Calculated properties

Within DD-r2SCANH, triclinic C2H8BrNOGe (P-1) (P = 4.5 GPa) is found to have a theoretical Eg of 6.41 eV. C14H14I6Sn (Cc) was studied in r²SCAN, where its a equals 13.05 angstrom, its cell parameter along the b axis equals 12.70 angstrom, its c lattice constant equals 14.77 angstrom, its density equals 2.892 g/cm^3, its avg. NN distance rNN equals 1.446 angstrom and its conventional unit cell angle β equals 94.34 deg. In the lab, C14H14I6Sn (Cc) shows a = 13.016, c = 14.512 Å (300 K, powder diffraction, on the paper's own axes). Ti2SnPtS8 (P3m1) (-2.4% biaxial strain in the (0001) plane) was studied in rev-vdW-DF2, where its cell volume per atom equals 19.6 A^3/atom. Within LDA, trigonal Ni2Co9Fe (P3m1) is found to have an electronic density of states near the Fermi level (within about 0.4 eV) of 1.232 states/eV per atom, a DOS spin polarization near EF of -26.31 % and a max. atomic spin moment ms of 1.991 μB. Pt2Mo-type VNi2 (Immm) (+4.5% shear strain between [010] and [100]) was studied in HSE, where its electronic density of states near the Fermi level (within about 0.2 eV) equals 0.598 states/eV per atom, its mean Fermi velocity ⟨vF⟩ equals 5.051 10⁵ m/s, its strain-induced change in total energy equals 8.888 meV atom⁻¹ and its stress in shear equals 5.730 GPa. Within GGA-PBEsol, monoclinic Co7Li4O16 (P21) is found to have a G_VRH of 50.77 GPa, a VRH Young's modulus of 133.0 GPa, a max. atomic spin moment ms of 2.535 μB, a Poisson's ratio (Voigt–Reuss–Hill average) of 0.309, a polycrystalline P-wave velocity of 6.364 km/s and a transverse acoustic velocity vT in polycrystalline form of 3.343 km/s. tetragonal Pb2TiCaO6 (P4mm) was studied in GLLB-SC, where its theoretical minimum direct band gap equals 2.787 eV. Within HSE, rhombohedral NiGeO3 (R-3) (R-3-ordered, unlike-pair fraction 25%) is found to have a magnetic moment per atom of 0.40 μB/atom. hexagonal CaAs (P-62m) was studied in GGA-PBEsol, where its elastic stiffness constant C33 equals 97.13 GPa, its elastic stiffness constant C44 equals 32.45 GPa, its Poisson's ratio (Voigt–Reuss–Hill average) equals 0.249, its polycrystalline P-wave velocity equals 4.931 km/s, its transverse acoustic velocity vT in polycrystalline form equals 2.850 km/s and its elastic Debye temperature θD equals 319.4 K. orthorhombic AlGaSe3 (Cmc21) was studied in r2SCAN+D4, where its hole eff. mass (directional harmonic avg.) equals 0.617 mₑ. MnAsS4 (C2/m) (spins up-up-down) was studied in OFR2, where its max. atomic spin moment ms equals 2.506 μB and its energy relative to the solution from a ferromagnetic initial guess equals 36.85 meV per Mn atom. monoclinic InAg3P2O8 (C2/m) (ε_biax = -1.5% in the (001) plane) was studied in DSH, where its theoretical Eg equals 4.42 eV. Within SCAN0, Ga2Al10AsP7Sb4 (Cm) is found to have a theoretical minimum direct band gap of 1.044 eV. trigonal ordered Cd0.5Hg0.5Se0.25Te0.75 (P3m1) was studied in MACE-MPA-0 (machine-learned potential), where its incompressibility equals 35 GPa. trigonal W3TiC2N2 (P3m1) was studied in AM05, where its electronic density of states near the Fermi level (within about 0.2 eV) equals 0.450 states/eV per atom and its max. atomic spin moment ms equals 0.000 μB. Within r2SCAN+D3(BJ), C3BrN (P21/m) (at 2 GPa) is found to have a cell volume per atom of 16.1 A^3/atom. Within PBEsol+DMFT, orthorhombic V4TaZr (Pmma) is found to have a largest lasting magnetic moment of any d shell in the paramagnetic regime of 0.305 μB, a largest instantaneous d-shell moment m_inst of 1.910 μB and an effective mass enhancement of 1.201. monoclinic SrO6Br2 (C2/c) (at the lattice parameters of BaO6Br2) was studied in TPSS (remark: doubtful), where its effective mass of electrons equals 1.50 mₑ. trigonal W2TiS8 (P-3m1) was studied in rev-vdW-DF2, where its cell volume per atom equals 23.7 A^3/atom. Within PET-MAD-S 1.6 (machine-learned potential), orthorhombic ordered NaGaSe0.5Te1.5 (Fmm2) is found to have an E_form of -0.79 eV per atom. Within GFN1-xTB (tight binding), cubic AlRu7 (Fm-3m) (+4.5% shear, axes [110] and [001]) is found to have a strain-induced change in total energy of 14.50 meV atom⁻¹ and a stress in shear of 7.632 GPa. tetragonal Se (P42/mnm) (P = 4 GPa) was studied in M06-SX, where its theoretical Eg equals 0.00 eV. When Se (P3121) at ambient pressure is measured, the band gap is 1.8 eV (298 K). Within GGA-PBEsol, monoclinic Lu6TeSSe (Cm) (at the lattice parameters of Sc6TeSSe) is found to have an electronic density of states near the Fermi level (within about 0.2 eV) of 0.661 states/eV per atom. Within TPSS, monoclinic ordered In0.5Al1.5O3 (C2/m) is found to have a theoretical minimum direct band gap of 3.432 eV.